Within SevenNet-0+D3(BJ) (machine-learned potential), hexagonal Bi2GaAlO6 (P-6m2, #187) is found to have a shear modulus (VRH average) of 42.59 GPa, a Young's modulus (Voigt–Reuss–Hill average) of 117.5 GPa, an elastic tensor component C11 of 179.7 GPa, an elastic tensor component C12 of 139.1 GPa, an elastic tensor component C13 of 150.5 GPa and an elastic tensor component C33 of 247.3 GPa.
monoclinic TlAlH4 (C2/c, #15) was studied in DFT-PBE, where its V/N equals 12 A^3/atom.
tetragonal HfZr2VN4 (P4mm, #99) (ε_biax = +1% in the (001) plane) was studied in DFT-PBE, where its cell length a equals 3.224 Å, its unit-cell edge length c equals 8.934 Å, its ρ_calc equals 8.370 g cm⁻³, its mean nearest-neighbor separation equals 2.174 Å, its shortest Zr nearest-neighbour distance equals 2.149 Å and its distance from zirconium to the furthest atom in its first coordination sphere equals 2.371 Å.
Within DFT-PBE, hexagonal HfN (P63/mmc, #194) is found to have a V/N of 12 A^3/atom. As measured, HfN (Fm-3m) has a volume of 11.53 Å³/atom (diffraction).
cubic BaSrTi2O6 (Fm-3m, #225) (uniaxial strain ε = +1% along [110]) was studied in DFT-PBE, where its electron effective mass m* equals 0.60 m_0.
orthorhombic YPb2TaO6 (Amm2, #38) (uniaxial strain ε = +4.5% along [010]) was studied in PET-OMAD-S (machine-learned potential), where its minimum optical phonon frequency ω_min at the Γ point (imaginary modes negative) equals 40.71 1/cm.
GeCO4 (C2) was studied in DFT-r2SCAN (remark: doubtful: it includes the strain energy of another functional's geometry), where its enthalpy of formation equals -1.4 eV per atom.
pyrochlore Lu2Ti2O7 (Fd-3m) (-3% biaxial strain in the (001) plane) was studied in DFT-r2SCAN, where its strain energy Es equals 29.67 meV/atom and its average of the two in-plane principal stresses (tension taken as positive) equals -14.32 GPa.
tetragonal HfZrO4 (P-4m2, #115) (ε_biax = -1.6% in the (110) plane) was studied in DFT-r2SCAN, where its calculated Eg (direct) equals 4.829 eV.
orthorhombic Pt2GeSi (Pmc21, #26) was studied in MACE-MPA-0 (machine-learned potential) (remark: without LO-TO splitting), where its highest-frequency Γ mode without LO–TO splitting equals 348 1/cm.
α-CsPbI3 (Pm-3m) was studied in PBEsol0, where its calculated Eg (direct) equals 2.483 eV.
Within PBE+U, GdFe6Tl6 (Immm) is found to have a calculated E_CBM − E_VBM over the mesh k-points only (may exceed the true Eg, taken as 0 if below 0.1 eV) of 0.00 eV.